Formula, Symmetry, System, Method, Computed bandgap [eV], experimental value
SnSSe, P2/m, "sheet, 2 layers", r2SCAN+D3(BJ), 1.22, "SnSSe (alloy, P-3m1): band gap 1.59 eV (nanostructure, diffuse reflectance)"
orthorhombic InI₂(001) slab, "Pnna, no. 52", film thickness 11.0 Å, HSE06, 3.00, -
hexagonal Ca₃Bi₂Sb(101̄0) slab, "P6₃/mcm, no. 193", film thickness 7.2 Å, r2SCAN, 0.00, -
Hf6CN2, P-31m, "(11-20) surface, 5.6 Å film", HSE06, 0.00, -
NaSrBi, P-62m, "(10-10) surface, 14.4 Å film", PBEsol+D3(BJ), 0.25, -
In3GaSe3S, Pm, "sheet, 1 layer", HSE06+D3(BJ), 2.45, -
Ag2AsSe3, Imm2, -, HSE06, 0.00, -
FeNi₄, -, "slab model of the (100) surface, ~7 Å slab cut parallel to {211} of the cubic parent structure, with Pt occupying the outermost Ni sites", PBEsol, 0.00, -